Simulation summary

monoclinic K3SmAs2S8 (C2/c, no. 15)
functional: revTPSS
volume: 28.9 Å³ per atom
observed: volume 27.49 Å³/atom (220 K, diffraction)

filled skutterudite LaRu4P12
functional: HSE06
volume: 15.2 Å³ per atom